Simulation summary

Measurements on RbO (Immm) find a = 4.201 Å (experimental cell quoted from Crystal Structures 1, on the paper's own axes) and a density of 3.65 g/cm³ (orthorhombic). Calculations on RbO (Immm) with r²SCAN yield a cell parameter a of 4.185 angstrom, a lattice parameter b of 5.995 angstrom, a lattice constant c of 7.072 angstrom, a density of 3.798 g/cm³, an average distance from each atom to its closest neighbor of 2.167 angstrom and a mean bond length at the Rb site for 6-fold coordination of 2.837 angstrom.

Calculations on Cs4CuAg3Po4 (I-42m, No. 121) with r2SCAN+D3(BJ)-ATM yield a V/N of 36.6 A^3/atom.

With r²SCAN, we obtain for ordered In0.6Al0.4P0.4Sb0.6 (R3m, No. 160) (+3% biaxial strain in the (0001) plane) a V/N of 30.2 A^3/atom.

Calculations on Co2NbSi2 (I4/mmm, No. 139) with GGA-PBEsol yield a C33 of 389.7 GPa, a C44 of 107.7 GPa, a free-carrier plasma energy averaged over all directions of 4.259 eV, a Drude ħω_p (ab-plane component) of 3.541 eV, a c-axis Drude plasma frequency of 5.417 eV and a direction-averaged ρλ of 12.23 10⁻¹⁶ Ω m².

Calculations on Al2Se5 (C2/m, No. 12) with optB88-vdW yield a V/N of 25.4 A^3/atom.

With r²SCAN, we obtain for PdAu2Sn4 (R-3m) (+3% uniaxial strain along [0001]) a cell parameter a of 4.390 angstrom, a lattice constant c of 29.20 angstrom, a density of 9.969 g/cm³, an average distance from each atom to its closest neighbor of 2.778 angstrom, a shortest bond length from Pd to its first coordination sphere of 2.798 angstrom and a largest Pd–ligand distance in the first coordination shell of 2.803 angstrom.

Calculations on SnGe5Se5Te (P3m1, No. 156) with r2SCAN+SOC yield a computed minimum direct energy gap of 0.620 eV.

With AM05+SOC, we obtain for TiCrNiAl (F-43m, No. 216) a near-Fermi-level density of states (DOS, window half-width ≈ 0.2 eV) of 1.823 states/eV per atom, a largest single-site spin moment (m_max) of 1.566 Bohr magnetons and a highest atom-resolved orbital moment mL in absolute value of 0.021 Bohr magnetons.

With mTASK, we obtain for BAl4Sb3As2 (R3m, No. 160) a near-Fermi-level density of states (DOS, window half-width ≈ 0.2 eV) of 0.031 states/eV per atom.

With LDA, we obtain for NaK2Br3 (I4/mmm) a computed energy gap of 4.27 eV.

Calculations on Al6P2AsSb3 (P3m1) (on the lattice of Ga6P2AsSb3) with SevenNet-l3i5 (machine-learned potential) yield a lowest zone-center optical phonon frequency (negative if imaginary) of 35.28 cm^-1.

With GGA-PBEsol, we obtain for YCN2F (Cmcm, No. 63) a static εr of 11.5.

Calculations on Ba2InO3F (P4/nmm) (+2% biaxial strain in the (001) plane, other dimensions held) with GGA-PBEsol (remark: without LO-TO splitting) yield a highest phonon wavenumber at q = 0 (without LO–TO splitting) of 547 cm^-1.

Calculations on KZn2AlO4 (I-42m) with MACE-MPA-0 (machine-learned potential) yield a V/N of 13.1 A^3/atom.

With HSE, we obtain for CsIS2O (Cm, No. 8) a computed energy gap of 2.62 eV.

Calculations on BiSbTe3 (Cm, No. 8) with r2SCAN+rVV10 (remark: doubtful: it includes the strain energy of another functional's geometry) yield a formation energy from the elements of -0.18 eV/atom.

With HSE06+D3(BJ), we obtain for Hg2BrI (P42cm) a V/N of 31.7 A^3/atom.

With GGA-PBEsol, we obtain for SrGaSb (P3m1, No. 156) a G_VRH of 20.25 GPa, a polycrystalline Young's modulus (Hill) of 52.09 GPa, a C11 of 75.14 GPa, a C12 of 26.77 GPa, a C13 of 30.31 GPa and a C33 of 47.70 GPa.

Calculations on GeSc4STe6 (P-3m1) with r2SCAN+rVV10 yield a computed energy gap of 0.25 eV.

Calculations on PbZn3S4 (P-43m, No. 215) with r²SCAN (remark: without LO-TO splitting) yield a highest phonon wavenumber at q = 0 (without LO–TO splitting) of 308 cm^-1.

Calculations on CuNb2Sb3 (P-4m2) (-1.5% uniaxial strain along [001]) with rev-vdW-DF2 yield a V/N of 19.8 A^3/atom.

Calculations on La3In2 (I4/mmm, No. 139) with r2SCAN+SOC yield a formation energy from the elements of -0.48 eV/atom.

With r2SCAN+rVV10, we obtain for BaIrSiO6 (P312, No. 149) (-2% uniaxial strain along [11-20]) a V/N of 13.6 A^3/atom.

Calculations on LiAlC2O6 (R-3, No. 148) with GGA-PBEsol yield a bulk modulus B0 of 84 GPa.

Calculations on ordered Al0.5In0.5F2 (C2/c, No. 15) with GGA-PBEsol yield a computed minimum direct energy gap of 2.940 eV.

With GGA-PBEsol, we obtain for NaLiZrSe3 (C2/m, No. 12) a lowest zone-center optical phonon frequency (negative if imaginary) of 57.16 cm^-1.

With r²SCAN, we obtain for Mg2CdZnO4 (R-3m) (+2% uniaxial strain along [0001]) an energy difference ΔE with respect to the unstrained lattice of 3.442 meV/atom and an axial stress under uniaxial loading (tensile positive) of 5.479 GPa.

Calculations on ordered Ga0.125Al0.875N (Cmmm, No. 65) (-1% biaxial strain in the (001) plane) with r²SCAN (remark: without LO-TO splitting) yield a highest phonon wavenumber at q = 0 (without LO–TO splitting) of 820 cm^-1.

With vdW-DF-cx, we obtain for Y3ScPt4 (P4/mmm, No. 123) a V/N of 19.7 A^3/atom.

Calculations on ScNbMoGa (P4mm) (+0.5% biaxial strain in the (110) plane) with GGA-PBEsol yield a near-Fermi-level density of states (DOS, window half-width ≈ 0.2 eV) of 0.689 states/eV per atom, an average Fermi velocity of 3.119 10⁵ m/s, an energy difference ΔE with respect to the unstrained lattice of 0.555 meV/atom and an average in-plane stress (tensile positive) of 1.021 GPa.

As measured, BaNbO3 (Pm-3m) has a volume of 13.18 Å³/atom (diffraction). With HSE, we obtain for cubic perovskite BaNbO3 (Pm-3m, No. 221) a V/N of 13.6 A^3/atom.

With MACE-MPA-0 (machine-learned potential), we obtain for Mo3Ag (Immm, No. 71) a lowest zone-center optical phonon frequency (negative if imaginary) of 86.59 cm^-1.